C27H20OSe2 (P-1): calculated and measured properties

Volume: calculated: rVV10 10.45 Å³/atom; HSE06+D3 10.71 Å³/atom | lab: 11.08 Å³/atom (298 K, diffraction)